First-principles data

| compound | space group | system | functional | remark | top zone-centre optical mode [cm⁻¹] | measured |
|---|---|---|---|---|---|---|
| rock-salt ScN | - | biaxial ε∥ = +3%, (001) plane | DFT (PBEsol) | without LO-TO splitting | 359 | ScN (Fm-3m): highest zone-centre phonon = 340.7 cm⁻¹ (film, spectroscopic ellipsometry) |
| Se1 Sn1 | - | atomically thin sheet | revPBE | without LO-TO splitting | 193 | - |
| CaCu2O2 | I41/amd | - | DFT (PBE) | without LO-TO splitting | 601 | - |
| K1 Li1 O6 Ta2 | R3 | biaxial ε∥ = +0.75%, (0001) plane | DFT (PBEsol) | without LO-TO splitting | 936 | - |
| O7 Si1 Y2 Zr1 | Cm | - | MACE-MPA-0 (machine-learned potential) | without LO-TO splitting | 891 | - |
| Ga1 In1 O3 | R-3 | - | PBE+D3(BJ) | without LO-TO splitting | 625 | - |
| wurtzite Si0.5Ge0.5 | P63mc | biaxial ε∥ = -2.4%, (11-20) plane | Tersoff (force field) | without LO-TO splitting | 472 | Si0.5Ge0.5 (diamond-type random alloy, Fd-3m): highest zone-centre phonon = 490 cm⁻¹ (film, 300 K, Raman scattering) |
| Au3 Cs1 Se2 | P-3m1 | biaxial ε∥ = -0.75%, (10-10) plane | MACE-MPA-0+D3(BJ) (machine-learned potential) | without LO-TO splitting | 234 | - |